CuNi<sub>2</sub>Co in R3m, +2.4% axial strain along [11-20] at fixed cross-section | DFT-PBE | near-Fermi-level density of states (DOS, window half-width ≈ 0.2 eV): 1.132 states/eV per atom | Fermi-surface average of v<sub>F</sub>: 2.747 10⁵ m/s | spin polarization ratio near the Fermi energy: -67.54 % | maximum local spin moment: 1.690 μ_B | ΔE vs. the undeformed cell: 6.208 meV atom⁻¹ | uniaxial stress (tension positive): 7.014 GPa
AuNaClBr in R3m | DFT-PBE | lowest zone-center optical phonon frequency (negative if imaginary): 15.23 cm⁻¹
GeSi<sub>2</sub> in C2/m, -1.5% [100] uniaxial strain | DFT (LDA) (remark: doubtful: the gap is so narrow that the bands may be inverted) | direction-averaged hole mass m<sub>h</sub> (harmonic mean): 0.215 mₑ
PbSnGe<sub>2</sub> in Pmm2 | DFT-PBEsol | formation energy per atom: 0.18 eV/atom
rhombohedral AlLaO<sub>3</sub> in R-3c | PET-OMat-S (machine-learned potential) | cell volume per atom: 11.1 Å³ per atom [expt.: volume = 10.85 Å³/atom (diffraction)]
AlGa<sub>2</sub>P<sub>3</sub> in P3m1 | MACE-MPA-0 (machine-learned potential) | cell volume per atom: 20.9 Å³ per atom
PbNiO<sub>3</sub> in R3c | PBE+U | maximum local spin moment: 1.760 μ_B
LuBiTi2O6 in P4/mmm, at 6 GPa | PET-OMat-S (machine-learned potential) | cell volume per atom: 11.7 Å³ per atom